DFT results

Within HISS, the (010) surface of MgZn2O3 [Cc] (14.5 Å film) is found to have a computed smallest direct gap of 4.218 eV. Experiment gives MgZn2O3 (alloy, P63mc) a band gap of 3.99 eV (film, optical transmission). InAl2P2Sb [Imm2] was studied in r2SCAN meta-GGA, where its formation energy equals -0.44 eV/atom. Within r2SCAN+SOC, the (100) face of V5GaAl2 [I4/mmm] (t_film = 3.7 Å) is found to have a work function of 4.43 eV. Within r2SCAN meta-GGA, Y substituting for Pd in Pd [Fm-3m] (1 in 27) is found to have a density of states within about 0.4 eV of the Fermi level of 1.489 states/eV per atom. Within HSE06 hybrid DFT, the (110) face of TiW4 [I4/m] (t_film = 10.0 Å) is found to have a density of states within about 0.2 eV of the Fermi level of 0.664 states/eV per atom. The (110) face of Hf2PdCu [P4/mmm] (t_film = 4.6 Å) was studied in HISS, where its computed band gap equals 0.00 eV. Within DFT (PBEsol), a neutral Sn-on-Zn antisite defect (SnZn) in RuZnSn4 [I4/mcm] (24-atom simulation cell, with respect to the elemental phases) is found to have a formation energy of 1.32 eV. The (101) face of ZrV2Ga4 [I4/mmm] (t_film = 12.0 Å) was studied in r2SCAN+D3(BJ)-ATM, where its work function equals 4.68 eV. Within r2SCAN meta-GGA, a neutral vacant Cl site (VCl) (1-fold site) in Cs2InCl5 [I4mm] (32-atom simulation cell, with respect to the elemental phases) is found to have a formation energy of 2.93 eV. The (100) face of LaPtGe3 [P2/m] (t_film = 8.5 Å) was studied in rev-vdW-DF2 (remark: doubtful: it includes the strain energy of another functional's geometry), where its surface energy equals 1.14 J/m2. Sc2TiVO6 [R3] was studied in HLE16 (remark: not the ground state), where its largest spin moment on one atom equals 2.654 μB. H2V2O5 [C2/m] was studied in r2SCAN meta-GGA, where its net magnetic moment equals 0.22 μB/atom. CaScBi2 [R-3m] was studied in WC, where its computed band gap equals 0.00 eV. Within r2SCAN meta-GGA, MgBeC [F-43m] is found to have a hole mass (harmonic mean over directions) of 0.406 m_e and an energy of mixing from Mg2C and Be2C in the Fm-3m structure of 237.1 meV/atom. Within DFT (PBEsol), neutral interstitial Zr (Zr_{i}) in Zr3Pd4Sb4 [P1] (33-atom simulation cell, with respect to the elemental phases) is found to have a formation energy of -1.53 eV. Within r2SCAN meta-GGA, a neutral vacant La site (VLa) (next to 3 S and 3 Te) in La8AsTe4S3 [R-3m] (32-atom simulation cell) is found to have a mean outward shift of the defect site's first shell of neighbours of 0.048 Å and a largest shift of a host atom of 0.143 Å. Ir4Rh3 [Fmmm] was studied in r2SCAN meta-GGA, where its volume equals 14.0 Å³/atom. The (101) surface of SrNi2Si2 [I4/mmm] (11.2 Å film) was studied in r2SCAN meta-GGA, where its surface energy equals 1.21 J/m2. Ba4Mg5Y [P4/mmm] was studied in optB88-vdW, where its density of states within about 0.2 eV of the Fermi level equals 0.797 states/eV per atom. The (10-11) face of Y4Zr3O12 [R-3] (t_film = 9.6 Å) was studied in DFT-LDA (remark: doubtful: it includes the strain energy of another functional's geometry), where its surface energy equals 1.74 J/m2. A neutral Pd vacancy (site 5 of 5) in Pd12In3Sb [P4/mmm] (32-atom cell) was studied in HSE06 hybrid DFT, where its density of states within about 0.4 eV of the Fermi level equals 0.380 states/eV per atom. The (001) face of scheelite yttrium lithium fluoride (t_film = 13.3 Å) was studied in HSE06 hybrid DFT, where its ionization energy equals 10.33 eV. FeNiMn12Pd2 [Amm2] was studied in DFT (PBEsol) (remark: doubtful), where its mean distance from Ni to its 12 nearest neighbours equals 2.514 Å. Within PBEsol+D3(BJ), CaCuBi [Pnma] (remark: doubtful: it includes the strain energy of another functional's geometry) is found to have a formation energy of -0.50 eV/atom. Within r2SCAN meta-GGA, a neutral vacant Si site (VSi) in SnGeSi2O8 [P-4] (48-atom simulation cell, with respect to the elemental phases) is found to have a formation energy of 15.44 eV. Within DFT (PBEsol), P at the Se position (PSe) (next to 1 Ca, 4 Mg and 1 Mn) in CaMg2MnSe4 [Fmmm] (1 out of 16) is found to have a net spin moment of the cell of 1 μB and a largest spin moment on one atom of 4.224 μB. Within OFR2, Ti substituting for Zr in ScZrP2 [R-3m] (1 in 7) (remark: doubtful: it includes the strain energy of another functional's geometry) is found to have a substitution energy of 0.79 eV. The (100) face of Ag2CdGeS4 [I-42m] (t_film = 13.9 Å) was studied in HSE12, where its electron affinity equals 5.01 eV. A neutral Ru-on-Al antisite defect (RuAl) (site 2 of 3) in Ru2CoNi2Al3 [R3m] (32-atom simulation cell) was studied in N12, where its density of states within about 0.4 eV of the Fermi level equals 0.886 states/eV per atom, its spin polarisation near the Fermi level equals -28.27 %, its net spin moment of the cell equals 10.91 μB and its largest spin moment on one atom equals 1.608 μB. Within DFT (PBEsol), Ag2ClBr [Fmm2] is found to have a formation energy of -0.37 eV/atom. Within r2SCAN+rVV10, a neutral vacant Ge site (VGe) (site 1 of 3) in Ge3Sb2Se2Te4 [Cm] (33-atom simulation cell) is found to have a computed widest gap near the Fermi level of 0.402 eV and a computed gap between filled and empty levels of 0.000 eV. NiAs-type palladium monotelluride was studied in rev-vdW-DF2, where its formation energy equals -0.27 eV/atom. In experiments on it, the formation enthalpy is -37.7 kJ/mol (kotulskite, 298.15 K).